DFT results

- InCrO3 (R3c), -2% equibiaxial strain in (11-20): GGA-PBE lattice constant a 5.251 angstrom, c lattice constant 13.60 angstrom, D_calc 6.474 g cm⁻³, ⟨d_NN⟩ 2.003 angstrom, shortest bond length from Cr to its first coordination sphere 1.965 angstrom, longest Cr bond length in the first coordination shell 2.053 angstrom
- GeIn2S2Te2 (Imm2): r²SCAN lattice constant a 5.563 angstrom, lattice constant b 5.923 angstrom, c lattice constant 11.14 angstrom, D_calc 5.625 g cm⁻³, ⟨d_NN⟩ 2.592 angstrom
- Ti5Te2Se2 (C2/m), -1.2% equibiaxial strain in (100): GGA-PBEsol lattice constant a 13.78 angstrom, lattice constant b 3.497 angstrom, c lattice constant 9.434 angstrom, D_calc 6.462 g cm⁻³, ⟨d_NN⟩ 2.609 angstrom, shortest bond length from Te to its first coordination sphere 2.750 angstrom
- In4Al2P3Sb3 (Cm): r²SCAN lattice constant a 15.85 angstrom, lattice constant b 4.277 angstrom, c lattice constant 10.34 angstrom, D_calc 4.787 g cm⁻³, ⟨d_NN⟩ 2.570 angstrom, lattice angle β of the conventional cell 106.0 °
- Sr2TiRuO6 (I4/m), +1.2% equibiaxial strain in (001): GGA-PBE lattice constant a 5.627 angstrom, c lattice constant 7.843 angstrom, D_calc 5.619 g cm⁻³, ⟨d_NN⟩ 2.115 angstrom, shortest bond length from O to its first coordination sphere 1.945 angstrom, longest O bond length in the first coordination shell 2.003 angstrom
- CuMnAs (Pmm2), -0.5% equibiaxial strain in (001): GGA-PBEsol lattice constant a 3.607 angstrom, lattice constant b 3.723 angstrom, c lattice constant 6.058 angstrom, D_calc 7.894 g cm⁻³, ⟨d_NN⟩ 2.442 angstrom, shortest bond length from As to its first coordination sphere 2.419 angstrom
- ordered Hf0.5Zr0.5O2 (Pmmn): LDA lattice constant a 3.545 angstrom, lattice constant b 3.545 angstrom, c lattice constant 10.19 angstrom, D_calc 8.657 g cm⁻³, ⟨d_NN⟩ 2.063 angstrom, shortest bond length from Zr to its first coordination sphere 2.069 angstrom
- KCr2TiF11 (C2/m): PBE+U lattice constant a 8.977 angstrom, lattice constant b 7.482 angstrom, c lattice constant 7.220 angstrom, lattice angle β of the conventional cell 113.8 °
- Al2S3 (R-3c), -3% biaxial strain in the (0001) plane: GGA-PBE lattice constant a 5.891 angstrom, c lattice constant 16.75 angstrom, D_calc 2.972 g cm⁻³, ⟨d_NN⟩ 2.351 angstrom, shortest bond length from Al to its first coordination sphere 2.351 angstrom, longest Al bond length in the first coordination shell 2.438 angstrom [measured: unstrained Al2S3 (γ, R-3c): density = 2.36 g/cm³]
- CuAlC2O6 (R-3), +1.5% equibiaxial strain in (0001): GGA-PBEsol lattice constant a 4.643 angstrom, c lattice constant 14.70 angstrom, D_calc 3.823 g cm⁻³, ⟨d_NN⟩ 1.452 angstrom, shortest bond length from Cu to its first coordination sphere 2.269 angstrom, longest Cu bond length in the first coordination shell 2.269 angstrom
- B2 MnAu (Pm-3m), -1.5% biaxial strain in the (111) plane: GGA-PBE lattice constant a 3.183 angstrom, D_calc 12.97 g cm⁻³, ⟨d_NN⟩ 2.742 angstrom, shortest bond length from Mn to its first coordination sphere 2.742 angstrom, longest Mn bond length in the first coordination shell 2.802 angstrom, out-of-plane strain ε_⊥ for the (111) orientation 0.968 % [measured: unstrained MnAu (β, CsCl type, Pm-3m): a = 3.255 Å]
- GeF2 (germanium(II) fluoride) (P2_12_12_1), -0.5% equibiaxial strain in (100): rev-vdW-DF2 lattice constant a 4.600 angstrom, lattice constant b 5.167 angstrom, c lattice constant 7.918 angstrom, D_calc 3.905 g cm⁻³, ⟨d_NN⟩ 1.909 angstrom, shortest bond length from F to its first coordination sphere 1.902 angstrom [measured: GeF2 (P212121): a = 4.682, b = 5.158, c = 8.312 Å (diffraction, on the paper's own axes); unstrained GeF2 (orthorhombic, P212121): density = 3.64 g/cm³ (298 K)]
- Ta2Nb2V2C5N (Pm), +1% equibiaxial strain in (001): GGA-PBEsol lattice constant a 5.086 angstrom, lattice constant b 5.888 angstrom, c lattice constant 5.011 angstrom, D_calc 9.141 g cm⁻³, ⟨d_NN⟩ 2.083 angstrom, shortest bond length from Nb to its first coordination sphere 2.148 angstrom
- Fe2SnBiO6 (R3): PBE+U lattice constant a 5.534 angstrom, c lattice constant 14.31 angstrom
- Cu2InGaTe4 (I-4): GGA-PBEsol lattice constant a 6.077 angstrom, c lattice constant 12.18 angstrom, D_calc 6.070 g cm⁻³, ⟨d_NN⟩ 2.590 angstrom, shortest bond length from Te to its first coordination sphere 2.542 angstrom, longest Te bond length in the first coordination shell 2.795 angstrom
- Zr3TaSe8 (P2/m): r²SCAN+D3(BJ) lattice constant a 6.188 angstrom, lattice constant b 3.697 angstrom, c lattice constant 12.84 angstrom, D_calc 6.141 g cm⁻³, ⟨d_NN⟩ 2.643 angstrom, lattice angle β of the conventional cell 90.04 °
- NiSe (nickel monoselenide), two-dimensional crystal: GGA-PBEsol lattice constant a 3.797 angstrom, ⟨d_NN⟩ 2.308 angstrom, vertical height h between the lowest and highest atoms 2.625 angstrom, shortest bond length from Ni to its first coordination sphere 2.308 angstrom, longest Ni bond length in the first coordination shell 2.685 angstrom
- YSc4In3N8 (Pm): GGA-PBEsol lattice constant a 5.630 angstrom, lattice constant b 3.257 angstrom, c lattice constant 10.72 angstrom, D_calc 6.209 g cm⁻³, ⟨d_NN⟩ 2.258 angstrom, lattice angle β of the conventional cell 99.45 °
- RhTe2 (rhodium ditelluride) (Pnnm), uniaxial [010] strain of +0.5%: GGA-PBEsol lattice constant a 5.382 angstrom, lattice constant b 6.433 angstrom, c lattice constant 4.068 angstrom, D_calc 8.444 g cm⁻³, ⟨d_NN⟩ 2.645 angstrom, shortest bond length from Te to its first coordination sphere 2.645 angstrom [measured: unstrained RhTe2 (pyrite, Pa-3): density = 8.89 g/cm³ (polycrystal, X-ray density from lattice parameter)]
- gamma-HMnO2 (P2_1/c), external pressure of 8 GPa: r²SCAN lattice constant a 5.174 angstrom, lattice constant b 5.115 angstrom, c lattice constant 5.225 angstrom, D_calc 4.614 g cm⁻³, ⟨d_NN⟩ 1.355 angstrom, shortest bond length from H to its first coordination sphere 1.030 angstrom [measured: HMnO2 (P21/c): a = 5.3, b = 5.278, c = 5.307 Å (on the paper's own axes); HMnO2 (manganite, P21/c) at ambient pressure: density = 4.34 g/cm³]
- Gd5Si3C (P6_3/mcm): PBE+U lattice constant a 8.606 angstrom, c lattice constant 6.482 angstrom
- Bi2AuCuS4 (Pm), -0.75% equibiaxial strain in (001): GGA-PBEsol lattice constant a 6.337 angstrom, lattice constant b 3.971 angstrom, c lattice constant 7.045 angstrom, D_calc 7.556 g cm⁻³, ⟨d_NN⟩ 2.448 angstrom, shortest bond length from Bi to its first coordination sphere 2.735 angstrom
- Nb2MoReS8 (Pmm2), uniaxial [100] strain of +1.6%: PBE+D3(BJ) lattice constant a 3.255 angstrom, lattice constant b 11.91 angstrom, c lattice constant 5.533 angstrom, D_calc 5.608 g cm⁻³, ⟨d_NN⟩ 2.408 angstrom, shortest bond length from Nb to its first coordination sphere 2.441 angstrom
- CsPbFBr2 (P4/mmm), uniaxial [110] strain of -2.25%: LDA lattice constant a 5.890 angstrom, c lattice constant 4.640 angstrom, D_calc 5.357 g cm⁻³, ⟨d_NN⟩ 2.856 angstrom, shortest bond length from Br to its first coordination sphere 2.945 angstrom, longest Br bond length in the first coordination shell 2.945 angstrom
- Cu (copper) (I4/mmm): LDA lattice constant a 2.882 angstrom, c lattice constant 2.649 angstrom, D_calc 9.591 g cm⁻³, ⟨d_NN⟩ 2.431 angstrom [measured: Cu (phase not stated): density = 8.96 g/cm³ (cubic)]
- GeSi2 (Cm), external pressure of 4 GPa: GGA-PBE lattice constant a 14.40 angstrom, lattice constant b 3.862 angstrom, c lattice constant 9.237 angstrom, D_calc 3.467 g cm⁻³, ⟨d_NN⟩ 2.354 angstrom, shortest bond length from Si to its first coordination sphere 2.329 angstrom
- Pd2Ni2GeSi3 (Pm), uniaxial [001] strain of -1.5%: GGA-PBE lattice constant a 5.482 angstrom, lattice constant b 3.481 angstrom, c lattice constant 5.874 angstrom, D_calc 7.216 g cm⁻³, ⟨d_NN⟩ 2.353 angstrom, shortest bond length from Ge to its first coordination sphere 2.416 angstrom
- layered lithium niobite, uniaxial [0001] strain of -2.4%: GGA-PBEsol lattice constant a 2.896 angstrom, c lattice constant 10.13 angstrom, D_calc 5.949 g cm⁻³, ⟨d_NN⟩ 2.087 angstrom, shortest bond length from Li to its first coordination sphere 2.076 angstrom, longest Li bond length in the first coordination shell 2.076 angstrom [measured: unstrained LiNbO2 (P63/mmc): a = 2.9, c = 10.46 Å (experimental value quoted from earlier work)]
- LaRu3Si2 (P6/mmm): GGA-PBE lattice constant a 5.689 angstrom, c lattice constant 3.610 angstrom, D_calc 8.177 g cm⁻³, ⟨d_NN⟩ 2.581 angstrom [measured: a = 5.676, c = 3.558 Å (powder XRD at room temperature)]
- PdNiGe2 (Pmn2_1), uniaxial [010] strain of +2%: GGA-PBE lattice constant a 3.452 angstrom, lattice constant b 5.790 angstrom, c lattice constant 6.121 angstrom, D_calc 8.426 g cm⁻³, ⟨d_NN⟩ 2.442 angstrom, shortest bond length from Ni to its first coordination sphere 2.442 angstrom
- Fe2O3 (diiron trioxide) (R-3c), uniaxial [11-20] strain of -1%: GGA-PBE lattice constant a 4.799 angstrom, c lattice constant 13.34 angstrom, D_calc 6.031 g cm⁻³, ⟨d_NN⟩ 1.894 angstrom, shortest bond length from O to its first coordination sphere 1.891 angstrom, longest O bond length in the first coordination shell 1.970 angstrom [measured: unstrained Fe2O3 (hematite, R-3c): a = 5.035 Å, density = 5.27 g/cm³ (X-ray)]
- cubic perovskite BaMoO3: GGA-PBE lattice constant a 4.065 angstrom, D_calc 6.954 g cm⁻³, ⟨d_NN⟩ 2.201 angstrom [measured: a = 4.04 Å (cubic perovskite), density = 7.08 g/cm³ (cubic perovskite, theoretical density)]